Benchmark for ω-WB2

Volume: measured: 8.91 Å³/atom (diffraction) | calculated: GGA-PBEsol 9.06 Å³/atom; BLYP 9.51 Å³/atom; revPBE 9.33 Å³/atom; r²SCANh 9.08 Å³/atom; SCAN 9.04 Å³/atom; r2SCAN meta-GGA 9.13 Å³/atom; MACE-MPA-0 (machine-learned potential) 9.31 Å³/atom; vdW-DF3-opt2 9.16 Å³/atom; PBE0 9.06 Å³/atom; B3LYP 9.28 Å³/atom; GGA-PBE 9.231 Å³/atom; HSE06 hybrid DFT 9.06 Å³/atom; DFT-LDA 8.89 Å³/atom; vdW-DF-cx 9.15 Å³/atom
Bulk modulus: measured: 349 GPa (powder, ultrasonic) | calculated: GGA-PBE 322 GPa; GGA-PBEsol 337.9 GPa; vdW-DF2 288 GPa; r²SCAN0 358 GPa; DFT-LDA 351 GPa; BEEF-vdW 322 GPa; revPBE+D3 343 GPa; SCAN 341 GPa; PBE0 350 GPa; the RPA on the bulk modulus (on r²SCAN's orbitals) 329 GPa; revTPSS 342 GPa; rev-vdW-DF2 326 GPa; r2SCAN meta-GGA 337 GPa; HSE06 hybrid DFT 347.9 GPa
Band gap: measured: 0 eV (metallic, no gap) | calculated: HISS 0.00 eV; WC 0.00 eV; OFR2 0.00 eV; TPSS 0.00 eV; GGA-PBEsol 0.00 eV; GGA-PBE 0.00 eV; rev-vdW-DF2 0.00 eV; r2SCAN meta-GGA 0.00 eV; DFT-LDA 0.00 eV; SCAN 0.00 eV; HSE06 hybrid DFT 0.00 eV; r²SCAN+rVV10 0.00 eV; r²SCAN+SOC 0.00 eV; AM05 0.00 eV
Lattice constant c: measured: 13.879 Å (X-ray diffraction) | calculated: vdW-DF3-opt2 14.04 Å; revPBE 14.1 Å; r²SCAN+rVV10 13.96 Å; HSEsol 13.82 Å; BEEF-vdW 14.07 Å; GGA-PBEsol 13.95 Å; rev-vdW-DF2 14.05 Å; PBE0 13.88 Å; DFT-LDA 13.87 Å; r²SCAN0 13.82 Å; r2SCAN meta-GGA 13.97 Å; r²SCAN+D4 13.94 Å; HSE06 hybrid DFT 13.88 Å; GGA-PBE 14.06 Å
Resistivity at 300 K: measured: 23.49 μΩ cm (polycrystal, 295 K, four-point probe) | calculated: the Boltzmann equation for a metal (on r²SCAN's electron-phonon coupling, with PBEsol's spin-orbit correction) 12.45 μΩ cm; r2SCAN meta-GGA 11 μΩ cm; PBEsol + spin-orbit coupling 12 μΩ cm
Lattice constant a: measured: 2.986 Å (polycrystal, Guinier X-ray powder diffraction); 2.983 Å (hexagonal); 2.981 Å (powder, 300 K, X-ray diffraction) | calculated: optB88-vdW 3.016 Å; PBE0 3.008 Å; DFT-LDA 2.981 Å; B3LYP 3.027 Å; RPBE 3.032 Å; vdW-DF-cx 3.009 Å; GGA-PBEsol 3.002 Å; LAK 3.019 Å; r2SCAN meta-GGA 3.012 Å; HSE06 hybrid DFT 3.007 Å; revPBE+D3 2.98 Å; r²SCAN+rVV10 3.005 Å; GGA-PBE 3.019 Å; rVV10 3.025 Å